DFT results

Crystal	Symmetry	System	Method	Remark	Result	observed
Sr₂HgGe	#225	-	PET-OMAD-S (machine-learned potential)	-	shear modulus (VRH average) 24.86 GPa; Young's modulus (Voigt–Reuss–Hill average) 60.51 GPa; elastic tensor component C11 70.21 GPa; elastic tensor component C12 18.32 GPa; elastic tensor component C44 24.17 GPa; Voigt-Reuss-Hill Poisson ratio ν_VRH 0.217	-
BaZn₂Ge₂	#69	-	HSE12s	-	density of states N(E) averaged over approximately E_F ± 0.2 eV 0.165 states/eV per atom	-
Hf₂GaZn₃	#166	-	r2SCAN	-	resistivity ρ at 300 K 27.3 μΩ-cm	-
Al₃P₂As	#119	biaxially strained by +3% in the (001) plane	r2SCAN	-	elastic strain energy 14.97 meV per atom; average of the two in-plane principal stresses (tension taken as positive) 3.655 GPa	-
Zn2Si2Sb3As	C2	-	r2SCAN	-	mean interatomic distance between arsenic and its 4 nearest neighbouring atoms 2.435 Å; mean interatomic distance between antimony and its 4 nearest neighbouring atoms 2.607 Å	-
Gd3AlC	Pm-3m	-3.6% biaxial strain in the (001) plane, other dimensions held	PBEsol	-	theoretical E_gap 0.00 eV	-
SrCu₂O₂	#141	-1% [001] uniaxial strain	mBEEF	-	theoretical E_gap 2.22 eV	unstrained SrCu2O2 (I41/amd): band gap 3.3 eV
Mg4ZnS2Se3	Imm2	-0.75% biaxial strain in the (001) plane	HSE06	-	theoretical minimum direct energy gap 3.607 eV	-
matlockite (PbFCl)	-	-	r2SCAN+SOC	-	cell volume per atom 20.4 Å³ per atom	volume 20.40 Å³/atom (diffraction)
LiZr₃	#63	-	GAM	-	ΔE_f 0.29 eV/atom	-
Rb3K3Hg3TeSe2	Imm2	-	PBEsol+D3	doubtful	directionally averaged hole effective mass (harmonic mean) 0.647 m₀	-
Ta4Nb3	I4/mmm	-	r2SCAN	-	ΔE_f 0.00 eV/atom	-
LiC₂S₂	#12	-	PBEsol	-	S-wave velocity of the polycrystalline material 1.968 km s⁻¹; elastic Debye temperature θ_D 251.1 K	-
Cs2CaH2F2	I4/mmm	-	PBEsol	without LO-TO splitting	top zone-centre optical mode 915 cm^-1	-
FeNi₄	#87	-	MEAM (force field)	-	cell volume per atom 11.2 Å³ per atom	-
SrAu₂AgAl₂	#164	-	PBEsol	-	cell volume per atom 20.7 Å³ per atom	-